Computed values

LDA predicts that a 2D form of rhombohedral In3 Te4 (R-3m) (N = 2 layers) has a WF of 5.14 eV.

PBE0@PBE predicts that wurtzite Si0.5Ge0.5(10-10) surface (P6_3mc) (10.3 Å thick hydrogen-passivated film) has a calculated E_g (direct) of 2.070 eV.

r2SCAN predicts that the (10-10) surface of δ-AuSn (P63/mmc) (7.6 Å film) (remark: doubtful: it includes the strain energy of another functional's geometry) has a γ_surf of 0.61 J/m2.

rVV10 predicts that a 2D form of monoclinic Nb1 Pd1 Se6 Ta1 (Cm) (number of layers: 1) has a formation energy per atom of -0.54 eV atom⁻¹.

PET-OMAD-S (machine-learned potential) gives monoclinic Ge1 N3 Na1 Si1 (Cm) a G_VRH of 93.79 GPa, an aggregate Young's modulus Y (VRH) of 236.4 GPa, a ν_VRH of 0.260, a polycrystalline P-wave velocity of 8.487 km s⁻¹, a transverse acoustic velocity v_T in polycrystalline form of 4.831 km s⁻¹ and an elastic-constant Debye temperature T_D of 710.1 K.

PET-OMAD-S (machine-learned potential) predicts that orthorhombic Ge2 Mo1(010) surface (Pnma) (3.5 Å thin film) has a γ_surf of 1.89 J/m2.

PBE predicts that trigonal Ge4 Si1 Sn1(11-20) surface (P3m1) (6.2 Å thick hydrogen-passivated film) has an excess energy per unit surface area vs. the bulk and free H2 molecules of 0.248 J/m2.

PBE gives tetragonal YBa2Cu3O6(101) surface (P4/mmm) (7.4 Å thin film) a mean nearest-neighbour (NN) spacing of 2.012 Å, a slab thickness between the outermost nuclei of 7.285 Å and a min. internuclear distance of 1.745 Å.

PBE predicts that the (001) surface of W2Ni (I4/mmm) (8.3 Å film) has a D(E) averaged from about 0.2 eV below to about 0.2 eV above E_F of 1.052 states/eV per atom.

LDA+U predicts that a neutral vacancy on the oxygen sublattice (site 2 of 3) in cubic ordered BaZr0.5Ti0.5O3 (Fm-3m) (30-atom supercell) (remark: doubtful) has a total magnetization of the cell of 0.116 μB and a max. atomic spin moment m_s of 0.020 μB.

PBE+D3(BJ) predicts that a sheet of CuGaSTe (Pm) (1 layer) has a mean nearest-neighbour (NN) spacing of 2.372 Å, a thickness excluding van der Waals radii of 6.129 Å, a lattice parameter a of 3.501 Å and a lattice parameter b of 6.302 Å.

PBE gives MgZnSnO4 (Imma) an electron effective mass m* of 0.21 m_e.

r2SCAN gives VMn2Al (Fm-3m) (remark: doubtful) a D(E) averaged from about 0.4 eV below to about 0.4 eV above E_F of 0.432 states/eV per atom, a spin polarization near the Fermi level of 14.92 % and a max. atomic spin moment m_s of 3.326 μB. In the lab, it shows an ordered moment of 1.5 μB (L21, for Mn, 298 K, neutron powder diffraction).

PBEsol gives a neutral vacancy on the carbon sublattice in trigonal C1 N2 V3 (P-3m1) (24-atom supercell) a D(E) averaged from about 0.4 eV below to about 0.4 eV above E_F of 0.747 states/eV per atom.

PBEsol predicts that the (100) surface of tetragonal LaOCl (P4/nmm) (6.1 Å film) has a calculated E_g (direct) of 4.180 eV.

PBE gives tetragonal Ce1 O1 P1 Ru1 (P4/nmm) a magnetic moment per atom of 0.25 μB per atom. Experimentally, it has a saturation moment per atom of 0.1075 μB (tetragonal ZrCuSiAs type, single crystal, along c, 2 K, SQUID magnetization).

PBE+D3(BJ) gives a 2D form of monoclinic Mo1 S4 Ta1 (Pm) (N = 2 layers) a mean nearest-neighbour (NN) spacing of 2.423 Å, a thickness excluding van der Waals radii of 9.054 Å and an average interlayer distance d of 5.912 Å.

r²SCAN+rVV10 predicts that La2B4O8BrCl (P1) has a calculated band gap E_g of 4.56 eV.

PBEsol gives tetragonal Pb3 S2 Se1(110) surface (I4/mmm) (6.1 Å thin film) an EA of 3.14 eV.

LDA gives hexagonal Fe1 Ru3(0001) surface (P6_3/mmc) (8.3 Å thin film) (remark: doubtful: it includes the strain energy of another functional's geometry) a γ_surf of 3.24 J/m2.

PET-OMAD-S (machine-learned potential) gives tetragonal Br1 I2 Rb3(110) surface (P4/mmm) (9.1 Å thin film) a γ_surf of 0.13 J/m2.

PBEsol predicts that tetragonal B1 Ca3 N3(110) surface (P4/mmm) (7.5 Å thin film) has a calculated E_g (direct) of 0.859 eV.

WC gives the (110) surface of zinc-blende GaAs (F-43m) (12.2 Å film) (remark: doubtful: it includes the strain energy of another functional's geometry) a γ_surf of 0.72 J/m2. In experiments on the (110) surface of GaAs (F-43m), the surface energy is 0.73 J/m² (single crystal, (110) face, indentation bend fracture).

WC gives a (100)-oriented film of Si2 Zr3 (roughly 11 Å in thickness, outermost Si sites occupied by Ga) a D(E) averaged from about 0.2 eV below to about 0.2 eV above E_F of 1.048 states/eV per atom.

PET-MAD-S 1.6 (machine-learned potential) predicts that a neutral vacancy on the boron sublattice in tetragonal B1 Ni2 (I4/mcm) (supercell of 24 atoms, under boron-rich conditions) has a defect formation energy of 1.19 eV.

PBE predicts that orthorhombic Ta1 W1(100) surface (Cmmm) (9.7 Å thin film) has a mean nearest-neighbour (NN) spacing of 2.717 Å, a slab thickness between the outermost nuclei of 7.983 Å and a min. internuclear distance of 2.654 Å.

HSE06@PBE gives rhombohedral As1 S3 Tl3 (R3m) a calculated band gap E_g of 1.24 eV.

PBEsol predicts that monoclinic Cd1 Hg3 Te6 Zn2 (Cm) has a volume of 32.2 Å³/atom.

PBE+D3(BJ) gives trigonal ordered WS1.75Se0.25 (P3m1) a lattice parameter a of 3.169 Å and a lattice constant c of 24.42 Å.

PBEsol predicts that tetragonal H4 K2 Pt1(100) surface (I4/mmm) (14.2 Å thin film) has an EA of 2.53 eV.

PET-OMat-S (machine-learned potential) predicts that gamma-P3N5 (Imm2) has a volume of 9.7 Å³/atom. Experiment gives P3N5 (Imm2) a volume of 9.25 Å³/atom (diffraction).

LDA predicts that a (110) film of ScVSi4 (about 8 Å thick (on the ordered crystal's own axes), with Y for the outermost Sc) (remark: doubtful: the cells may differ in a second way, such as a distortion that only some of them made, so their differences needn't come from the stated change) has a magnetic moment per atom of 0.00 μB per atom.